Computed values

According to r²SCAN+rVV10, In3GaSeS3 in Pm has an average volume per atom of 23.6 Å³/atom.
According to r²SCAN+rVV10, scheelite-type sodium metaperiodate has an average volume per atom of 13.5 Å³/atom. Measurements on it find a volume of 14.18 Å³/atom (diffraction).
According to DFT (r2SCAN), Y2Si3O3N4 in P-421m has a density ρ of 4.30 g/cc, a decomposition energy (negative if stable) of 26 meV per atom and a cohesive energy of 6.50 eV atom⁻¹.
At the Boltzmann equation in the hybrid HSE06 level, CuMg5O6 in C2/m shows a HSE06 average phonon linewidth-to-frequency ratio at 300 K of 1.4 %.
At the r²SCAN+rVV10 level, K2NaSbSeS3 in Cmc21 shows an average volume per atom of 26.9 Å³/atom.
According to r²SCAN+U, Na2Fe4CrV5O16 in C2221 has a max. atomic moment of 3.73 μ_B, a magnetization of 0.27 T and an energy gain of the FM state over the most stable alternative spin configuration of -161 meV per magnetic atom.
At the DFT (r2SCAN) level, Ga3PTe3 in Pc shows a density ρ of 5.34 g/cc, a decomposition energy (negative if stable) of 39 meV per atom and a cohesive energy of 3.07 eV atom⁻¹.
At the TASK level, CaBeO2 in I-42d shows a theoretical smallest vertical gap minus fundamental gap at the TASK level of 0.00 eV.